First-principles data

DFT (PBEsol) run on HfWNbC3 (P3m1) finished: electronic density of states near the Fermi level (within about 0.2 eV) = 0.345 states/eV per atom, polycrystalline shear modulus in the Voigt-Reuss-Hill approximation = 207.0 GPa, modulus of elasticity (Hill average) = 510.2 GPa, elastic tensor component C11 = 572.9 GPa, elastic tensor component C12 = 155.3 GPa, elastic tensor component C13 = 216.3 GPa
DFT (PBEsol) run on LiGa (Fd-3m) finished: incompressibility = 48 GPa
DFT (PBEsol) run on Ni3PdIn2 (P-6m2, No. 187) finished: atomic volume = 15.8 Å^3/atom
optB88-vdW run on RbYS2 (R-3m, No. 166) finished: atomic volume = 27.2 Å^3/atom [experiment: volume = 26.95 Å³/atom (302 K, diffraction)]
mBJ run on ZrSiC2 (R3m, No. 160), +2.25% strain along [0001], no Poisson relaxation finished: CBM effective mass = 0.54 m_0
GW (G0W0 from PBEsol) run on rocksalt MgSe (Fm-3m, No. 225) finished: computed energy gap = 2.87 eV [experiment: MgSe (zincblende, F-43m): band gap = 4.0 eV]
DFT (PBEsol) run on HgZn2SSe2 (I-4m2, No. 119) finished: ρ_calc = 6.197 g/cc, mean distance to the closest neighbouring atom = 2.433 Å, unit-cell parameter a = 4.016 Å, c-axis length = 17.32 Å, ⟨d⟩ from the Hg site to its 4 NNs = 2.632 Å
DFT-LDA run on HfIr3 (Pm-3m, No. 221) finished: electronic density of states near the Fermi level (within about 0.2 eV) = 0.661 states/eV per atom, Fermi velocity averaged over the Fermi surface = 5.239 10⁵ m/s, direction-averaged Drude plasma frequency = 6.182 eV, orientation-averaged ρλ product = 7.723 10⁻¹⁶ Ω m²